hybrid DFT (HSE06) run on orthorhombic PdSnZr (No. 62), (001) face, 11.8 Å slab finished: calculated bandgap energy = 0.00 eV
hybrid DFT (HSE06) run on triclinic Rb₂SSb₂Se₃ (No. 1), Se-site As (AsSe) (site 1 of 3), 1 of 12 replaced finished: substitution energy = 1.86 eV
r2SCAN+SOC run on tetragonal InMgPdTi (No. 99), neutral Mg vacancy (VMg), 32-atom cell, chemical potentials of the pure elements (remark: doubtful: it includes the strain energy of another functional's geometry) finished: E_form = 1.27 eV
PET-OMat-S (machine-learned potential) run on orthorhombic Ag₂AuSn (No. 63) finished: B0 = 77 GPa
mBEEF run on orthorhombic Ag₄Al₃ (No. 69) finished: density of electronic states g(E) within roughly 0.4 eV on either side of the Fermi level = 0.251 states/eV per atom
hybrid DFT (HSE06) run on Cs2PtH4 (P42/mnm), (100) surface, 15.2 Å film finished: electron affinity = 0.93 eV
DFT (r2SCAN) run on CaIn6Sn (P4/mmm) finished: lattice constant a = 7.037 angstrom, lattice parameter c = 4.305 angstrom
rev-vdW-DF2 run on Ta3Te2 (I4/mmm), sheet, 1 layer finished: density of electronic states g(E) within roughly 0.2 eV on either side of the Fermi level = 0.453 states/eV per atom
DFT (PBEsol) run on monoclinic Ag₂AlTe₃ (No. 9) finished: Debye characteristic temperature from elastic data = 135.7 K
hybrid DFT (HSE06) run on monoclinic Ba₂GeO₁₄Si₃Zn₄ (No. 6) finished: calculated bandgap energy = 5.05 eV
AM05 run on Pt2NiZn (I4/mmm), (100) surface, 7.8 Å film finished: calculated bandgap energy = 0.00 eV
DFT (PBEsol) run on rhombohedral AgInSe₂ (No. 166), In-site Mg (MgIn), 1 of 7 replaced finished: density of electronic states g(E) within roughly 0.4 eV on either side of the Fermi level = 0.397 states/eV per atom
HSE12s run on monoclinic As₃W₂ (No. 12), W-site Ir (IrW) (8-fold site), 1 of 12 replaced finished: density of electronic states g(E) within roughly 0.4 eV on either side of the Fermi level = 0.257 states/eV per atom
OFR2 run on orthorhombic Ge₃SnV₁₂ (No. 47), Ge-site As (As_Ge) (site 2 of 2), 1 of 6 replaced finished: density of electronic states g(E) within roughly 0.4 eV on either side of the Fermi level = 1.176 states/eV per atom
DFT (PBEsol) run on triclinic Mo₂Ta₃W₂ (No. 2) finished: Debye characteristic temperature from elastic data = 330.1 K
hybrid DFT (HSE06) run on tetragonal CaGe₂Pd₅Y (No. 123), neutral H interstitial defect (Hᵢ), 36-site supercell finished: density of electronic states g(E) within roughly 0.4 eV on either side of the Fermi level = 0.359 states/eV per atom
DFT (r2SCAN) run on tetragonal Br₆PoRb₂ (No. 87), neutral Po vacancy (VPo), 36-site supercell finished: total magnetic moment per cell = 4 Bohr magnetons, largest local magnetic moment (spin contribution) = 0.663 Bohr magnetons
PET-MAD-S 1.6 (machine-learned potential) run on monoclinic LaTe₄Tl₅ (No. 12) finished: formation energy per atom = -0.76 eV atom⁻¹
hybrid DFT (HSE06) run on orthorhombic AsGaInP (No. 17), As-site Sb (SbAs), 1 of 8 replaced finished: calculated largest eigenvalue gap in the neighborhood of the Fermi level = 1.032 eV, calculated occupied-unoccupied gap = 1.032 eV
r2SCAN+D3(BJ) run on rhombohedral As₃Cd₄Na (No. 166) finished: atomic volume = 23.9 Å³ per atom; vs measured: volume 24.12 Å³/atom (200 K, diffraction)
N12-SX run on orthorhombic Al₂AsSb (No. 38), (010) face, 8.1 Å slab finished: density of electronic states g(E) within roughly 0.2 eV on either side of the Fermi level = 0.309 states/eV per atom
DFT (LDA) run on orthorhombic BiSc₅Te₄ (No. 71), (010) face, 8.8 Å slab finished: work function Φ = 3.71 eV
GAM run on tetragonal O₆Ti₂V (No. 136), neutral vanadium vacancy (Vac_V), 36-site supercell (remark: doubtful) finished: total magnetic moment per cell = 0.000 Bohr magnetons, largest local magnetic moment (spin contribution) = 0.000 Bohr magnetons
BEEF-vdW run on orthorhombic Ba₅Ge₂Sn (No. 69) finished: density of electronic states g(E) within roughly 0.4 eV on either side of the Fermi level = 0.569 states/eV per atom
hybrid DFT (HSE06) run on rhombohedral LuNaO₂ (No. 166), (10-10) face, 9.5 Å slab finished: calculated Eg (direct) = 1.513 eV
MS-PBEl run on full-Heusler Co₂GeMn, Mn-site Cr (CrMn), Cr doping level: 25% finished: density of electronic states g(E) within roughly 0.4 eV on either side of the Fermi level = 0.337 states/eV per atom, spin polarization near the Fermi level = 91.65 %, total magnetic moment per cell = 19 Bohr magnetons, largest local magnetic moment (spin contribution) = 3.166 Bohr magnetons
DFT (r2SCAN) run on YAgSi (Pnma), (100) surface, 14.1 Å film finished: nearest-neighbor distance averaged over all atoms = 2.726 angstrom, slab thickness between the outermost nuclei = 13.52 angstrom, shortest nearest-neighbor distance = 2.611 angstrom
DFT (r2SCAN) run on TiTaIr2Co4 (P4mm), Fe substituting for Ir, 1 in 8 (remark: doubtful: the cells may be in different spin or electronic states, so their differences needn't come from the stated change) finished: mean dopant–neighbour distance over the 12 closest atoms = 2.666 angstrom
DFT (r2SCAN) run on hexagonal Mg₉Si₅ (No. 176), Mg-site Zn (ZnMg) (4-fold site), 1 of 18 replaced finished: lattice constant a = 7.095 angstrom, lattice parameter c = 12.26 angstrom, mean dopant–neighbour distance over the 4 closest atoms = 2.638 angstrom, relative change in volume per atom = -1.424 %
DFT (PBEsol) run on Na2Ta2SeS3 (P3m1), (11-20) surface, 6.8 Å film (remark: doubtful) finished: work function Φ = 3.33 eV
DFT (PBEsol) run on trigonal AlCo₂Si₂ (No. 164), Si-site As (AsSi), 1 of 18 replaced finished: substitution energy = 1.04 eV
PET-OMat-S (machine-learned potential) run on monoclinic CdCu₂S₃SeSi (No. 8), (010) face, 15.5 Å slab finished: surface energy per unit area = 0.44 J/m²